Computed values

Crystal  Symmetry  Case  Functional  Remark  Result  measured
InGa3PSb3  Pmm2  -  WC  doubtful: it includes the strain energy of another functional's geometry  formation energy -0.11 eV/atom  -
HfZrC  P3m1, trigonal  -  GAM  -  formation energy -0.23 eV/atom  -
SnGeSi4  Imm2, orthorhombic  -  HSE06  -  computed band-gap energy 0.88 eV  -
Mn2FeGe  F-43m, cubic  -  PBEsol+SOC  doubtful  density of states N(E) averaged over approximately EF ± 0.2 eV 0.474 states/eV per atom; maximum spin magnetic moment on a single atom 2.845 Bohr magnetons; maximum absolute site-resolved orbital moment m_orb 0.023 Bohr magnetons  -
CsCoS2  Immm  -  PBEsol+DMFT  -  maximum PM-phase persistent d-shell moment 0.683 Bohr magnetons; largest instantaneous d-shell moment m_inst 1.669 Bohr magnetons; QP mass enhancement 1.648  -
ordered In0.2Al0.8P0.4Sb0.6  R3m, rhombohedral  P = 4 GPa  mBEEF  -  computed Eg (direct) 0.960 eV  -
LiAlO2  I41/amd  -  LDA  -  computed band-gap energy 6.22 eV  -
AuCu2Zn  I-4m2  -  BLYP  doubtful: it includes the strain energy of another functional's geometry  formation energy -0.03 eV/atom  -
Sc2SrSnO6  R3  on the lattice of Sc2CaSnO6  HSE06  -  computed Eg (direct) 5.246 eV  -
CaClI  C2/m  at 1.5 GPa  rVV10  -  lowest zone-centre optic mode frequency (negative when imaginary) 40.71 cm⁻¹  -
FrK2H3  P-3m1, trigonal  -  PBEsol  -  mean atomic volume 25.2 Å³ per atom  -
SrLaCdIn  F-43m, cubic  -  r2SCAN-L  -  mean atomic volume 31.9 Å³ per atom  -
TiIrCoAl  F-43m  on the lattice of HfIrCoAl  r2SCAN  -  lowest zone-centre optic mode frequency (negative when imaginary) 153.2 cm⁻¹  -
Ta3Cr  Immm, orthorhombic  -  PBEsol  -  mean atomic volume 16.1 Å³ per atom  -
BeAu2SiTe4  I-4, tetragonal  -  PBEsol  -  lowest zone-centre optic mode frequency (negative when imaginary) 24.85 cm⁻¹; directionally averaged lattice thermal conductivity κL at 300 K 0.830 W/mK; κ_lat ⊥ c at 300 K 0.873 W/mK; isotopically pure lattice thermal conductivity κ_pure at 300 K, averaged over x, y and z 0.846 W/mK  -
ScY3Ag2  P4/mmm, tetragonal  -  rSCAN  -  formation energy -0.20 eV/atom  -
Ba2SrIn2P4  C2/m, monoclinic  -  PBEsol  -  bulk modulus B0 45 GPa  -
PtZn2  P-3m1, trigonal  -  r2SCAN+rVV10+SOC  -  mean atomic volume 14.3 Å³ per atom  -
LuAsTe  P4/nmm  -  PBEsol  -  C33 115.3 GPa; C44 33.17 GPa; Hill-averaged Poisson ratio 0.270; polycrystalline P-wave velocity 3.795 km s⁻¹; isotropic aggregate VS 2.130 km s⁻¹; ΘD (elastic) 248.3 K  -
CdIn4Sb4S  R3m, rhombohedral  -  PBEsol  -  formation energy -0.15 eV/atom  -
BaAuIn2Ge  I4mm, tetragonal  -  PBEsol  -  lowest zone-centre optic mode frequency (negative when imaginary) 57.20 cm⁻¹; basal-plane resistivity due to electron-phonon scattering at 300 K 18.67 μΩ·cm; c-axis electron-phonon resistivity at 300 K 50.45 μΩ·cm; electron-phonon interaction constant lambda 0.382; electron mean free path (EMFP) at 300 K 9.460 nm  -
Fe5Co  P-62m, hexagonal  -  r2SCAN  -  density of states N(E) averaged over approximately EF ± 0.4 eV 1.328 states/eV per atom; highest Γ-point phonon frequency of the simulation cell 346.9 cm⁻¹; ΔE_mix vs. P63/mmc Co and P63/mmc Fe 75.38 meV/atom  -
ordered Sn0.25Si0.375Ge0.375  Pm, monoclinic  -  HSE06  -  bulk modulus B0 70 GPa  -
TiRhPdAg  Pmmm, orthorhombic  -  PBEsol  -  isotropic aggregate VS 2.974 km s⁻¹; ΘD (elastic) 403.8 K  -
MgSeO4  Cmcm  on the lattice of MgMoO4  r2SCAN+rVV10  -  computed Eg (direct) 3.715 eV  -
ordered GeS1.25Se0.75  Pm, monoclinic  lattice parameters set to Pt4S5Se3 values  vdW-DF-C09  -  computed band-gap energy 0.00 eV  -
barium peroxide  I41/amd, tetragonal  -  LDA  doubtful: a missing or small moment may come from starting with too little spin, or none  density of states N(E) averaged over approximately EF ± 0.2 eV 1.206 states/eV per atom; relative energy vs. the I4/mmm polymorph 1070 meV/atom  -
graphite (carbon)  P63/mmc, hexagonal  +2% axial strain in the [1-100] direction  LDA  doubtful; without LO-TO splitting  maximum zone-center phonon frequency (no LO-TO splitting) 1589 cm⁻¹  unstrained C (hexagonal graphite, P63/mmc): highest zone-centre phonon = 1588 cm⁻¹ (infrared spectroscopy)
CrSi2-type tantalum digermanide  -  [0001]–[1-100] shear strain: +1.5%  MACE-MPA-0 (machine-learned potential)  -  strain energy 1.177 meV/atom; shear stress σs 1.549 GPa  -
ordered Mg0.5Zn0.5S0.5Se0.5  Pmm2, orthorhombic  P = 0.5 GPa  WC  -  computed Eg (direct) 1.947 eV  -
HfAgZnIn  P4mm  -  LDA  -  density of states N(E) averaged over approximately EF ± 0.2 eV 0.428 states/eV per atom; average vF 5.681 10⁵ m/s  -
Sr2IrNi  R3m, rhombohedral  -  r2SCAN+D3(BJ)  -  lattice parameter a 4.158 angstrom; lattice constant c 23.91 angstrom; density 5.929 g/cm^3; mean nearest-neighbour (NN) spacing 2.756 angstrom  -